Simulation summary

With HSE06, we obtain for a (001) slab of PbO2 (Pnnm) (8.5 Å thick film) a computed minimum vertical band gap of 1.029 eV.

With HSE06, we obtain for a (001) slab of Ba2SrS3 (Immm) (13.2 Å thick film) a computed minimum vertical band gap of 3.030 eV.

With HISS, we obtain for Sr2SnS3 (C2/c) a computed minimum vertical band gap of 2.623 eV.

Calculations on the (110) surface of Fr2NaAlCl6 (Fm-3m) (14.6 Å film) with r²SCAN+rVV10 yield a computed minimum vertical band gap of 4.361 eV.

Calculations on the (10-10) surface of 4H-SiC (P63mc) (5.3 Å film, hydrogen-capped) with HSE06 yield a computed minimum vertical band gap of 4.263 eV. Experimentally, bulk SiC (3C, F-43m) has a smallest direct gap of 5.8 eV (X5v-X1c critical point transition, assigned with band calculation, reflectivity).

Calculations on YScO3 (R-3) with PBEsol yield a computed minimum vertical band gap of 4.562 eV.

With HISS, we obtain for a (100) slab of Cs3VO2S2 (Imm2) (9.8 Å thick film) a computed minimum vertical band gap of 3.391 eV.

Calculations on the (100) surface of ScAsTe (P4/nmm) (3.9 Å film) with HSE06 yield a computed minimum vertical band gap of 0.791 eV.

With HSE06, we obtain for ScIn3AlN5 (Imm2) a computed minimum vertical band gap of 1.585 eV.

With MVS, we obtain for a 2D form of rhombohedral As2Te3 (1 ML) a computed minimum vertical band gap of 1.007 eV. As measured, bulk As2Te3 (monoclinic, C2/m) has a band gap of 1.0 eV (0 K).

With HSE06, we obtain for a (10-10) slab of Ge2Si (P-3m1) (10.3 Å thick hydrogen-passivated film) a computed minimum vertical band gap of 1.700 eV.

Calculations on a (10-10) slab of CsMgBr3 (P63/mmc) (19.6 Å thick film) with r²SCAN yield a computed minimum vertical band gap of 5.003 eV.

Calculations on the (11-20) surface of KCuTe (P63/mmc) (11.0 Å film) with LDA yield a computed minimum vertical band gap of 1.317 eV.

With HSE06, we obtain for MgNb2S4 (Pnnm) a computed minimum vertical band gap of 1.420 eV.

With TASK, we obtain for a sheet of ThNI (P4/nmm) (2 layers) a computed minimum vertical band gap of 3.778 eV.

Calculations on a (001) slab of TlCdBr3 (Pnma) (22.8 Å thick film) with HISS yield a computed minimum vertical band gap of 4.275 eV.

Calculations on a (110) slab of In2AsSb (I-42d) (11.2 Å thick film) with LDA yield a computed minimum vertical band gap of 0.480 eV. Experimentally, InAs0.50Sb0.50 (alloy, zinc blende, F-43m) has a band gap of 0.11 eV (film, 5 K, magneto-infrared transmission).

With HSE06+D3(BJ), we obtain for a 2D form of Pt3TeS2Se3 (Cm) (2-layer-thick film) a computed minimum vertical band gap of 1.116 eV.

With HSE03, we obtain for a (11-20) slab of Pb2CdSn2S5 (R-3m) (8.1 Å thick film) a computed minimum vertical band gap of 1.778 eV.

With TASK, we obtain for a (110) slab of Sr2SnO4 (Cmce) (13.0 Å thick film) a computed minimum vertical band gap of 4.133 eV. When bulk Sr2SnO4 (Cmce) is measured, the optical gap is 4.6 eV (roughly, at an unstated temperature, by optical absorption).

With r²SCAN, we obtain for a (11-20) slab of wurtzite InBi (9.5 Å thick film) a computed minimum vertical band gap of 0.658 eV.

Calculations on a (100) slab of K2CdGeO4 (I-4) (5.9 Å thick film) with PBEsol yield a computed minimum vertical band gap of 2.231 eV.

With N12-SX, we obtain for Ga2AlP2Sb (Cm) a computed minimum vertical band gap of 1.641 eV.

With LDA, we obtain for a 2D form of Zr2TiS3Se3 (Cm) (1 ML) a computed minimum vertical band gap of 0.223 eV.